With hybrid DFT (HSE06), we obtain for GaAlNSb (space group P-4m2) a volume of 18 Å³/atom. With PET-MAD-S 1.6 (machine-learned potential), we obtain for Al2SeS (space group Pmn21) a volume of 24 Å³/atom. With hybrid DFT (HSE06), we obtain for Tl2ZnSiTe4 (space group I-42m) a volume of 31 Å³/atom. With r2SCAN+rVV10, we obtain for HfZrPtSe6 (space group P3m1) a volume of 24 Å³/atom. With WC, we obtain for KBaAs (space group P63/mmc) a volume of 32 Å³/atom. Calculations on Zr2AgAuZn2 (space group P-6m2) (at 2.5 GPa) with PET-MAD-S 1.6 (machine-learned potential) yield a volume of 17 Å³/atom. Calculations on Heusler NbCo2Al (+1.6% biaxial strain parallel to (001)) with hybrid DFT (HSE06) yield a volume of 13 Å³/atom. With DFT (PBEsol), we obtain for Cd3Zn3S2Se4 (space group P3m1) (+1.6% [1-100] uniaxial strain) a volume of 24 Å³/atom. Calculations on ScYS3 (space group R3c) with DFT (LDA) yield a volume of 22 Å³/atom. With r2SCAN+D4, we obtain for RbK4CuO2Se (space group P4/mmm) a volume of 28 Å³/atom. With DFT (r2SCAN), we obtain for Ti2Ru (space group I4/mmm) a volume of 15 Å³/atom. Calculations on CuAl2-type AgIn2 (-1% biaxial strain parallel to (001)) with DFT (PBEsol) yield a volume of 22 Å³/atom. When unstrained AgIn2 (I4/mcm) is measured, the volume is 22.17 Å³/atom (diffraction).